DFT results

GGA-PBEsol gives WMo$_{3}$N$_{4}$ (tungsten molybdenum nitride) (C2/m) (biaxially strained by +1.2% in the (100) plane) a density of states within about 0.2 eV of the Fermi energy of 0.435 states/eV per atom, a strain energy per atom of 6.058 meV per atom and an average in-plane stress (σ$_{xx}$ + σ$_{yy}$)/2 (tensile > 0) of 8.268 GPa.
As measured, WSSe (alloy, P63/mmc) has an optical gap of 1.77 eV (1 layer, micro-photoluminescence peak). HSE gives 2H-WSSe (P6$_{3}$mc) a calculated lowest direct band-gap energy E$_{dir}$ of 2.247 eV.
r²SCAN predicts that LaScO$_{3}$ (lanthanum scandium oxide) (P3m1) has a hole conductivity effective mass (directional harmonic mean) of 1.961 m_e.
MACE-MPA-0 (machine-learned potential) predicts that MoTiN$_{2}$ (molybdenum titanium nitride) (P4/mmm) has an atomic volume of 9.8 Å3/atom.
GGA-PBEsol gives Si2N2O (Cmc21) (-3.6% biaxial strain in the (010) plane, other dimensions held) (remark: without LO-TO splitting) a highest-frequency Γ mode without LO–TO splitting of 1089 1/cm.
MACE-MPA-0 (machine-learned potential) gives Hg$_{2}$SeTe (P3m1) a bulk elastic modulus of 37 GPa.
LDA predicts that intermetallic TiTaMo$_{4}$ (P2/m) (biaxially strained by -1.5% in the (001) plane) has a calculated band gap E$_{g}$ of 0.00 eV.
rSCAN predicts that PbCdSSe (P4/mmm) has a calculated band gap E$_{g}$ of 0.00 eV.
GGA-PBEsol predicts that delta-AuSn (P6$_{3}$/mmc) (biaxially strained by -4.5% in the (11$\bar{2}$0) plane) has a lattice strain Δd/d$_{0}$ of the (11$\bar{2}$0) planes of 5.886 %.
GFN1-xTB (tight binding) gives GeSi$_{5}$C$_{6}$ (P31m) (under biaxial strain of +1% in the (10$\bar{1}$0) plane, other dimensions fixed) a calculated band gap E$_{g}$ of 2.80 eV.
Experiment gives BaMnO3 (P63/mmc) a volume of 13.54 Å³/atom (diffraction). LDA gives 2H-BaMnO$_{3}$ (P6$_{3}$/mmc) an atomic volume of 12.5 Å3/atom.
GGA-PBEsol gives LuGa$_{2}$AlO$_{6}$ (lutetium gallium aluminum oxide) (R3) a softest optical mode frequency at q = 0 (negative if unstable) of 140.2 1/cm.
GGA-PBE gives In$_{2}$AlGaP$_{3}$As (Pmm2) (at a pressure of 3 GPa) a softest optical mode frequency at q = 0 (negative if unstable) of 62.68 1/cm.
r²SCAN gives CdIn2SnO6 (P-6m2) an atomic volume of 13.8 Å3/atom.
PET-OMat-S (machine-learned potential) gives intermetallic PdAgSn$_{8}$ (C222) a softest optical mode frequency at q = 0 (negative if unstable) of 25.83 1/cm.
MACE-MPA-0 (machine-learned potential) predicts that Bi3InO4Se2 (Amm2) has a softest optical mode frequency at q = 0 (negative if unstable) of -73.02 1/cm.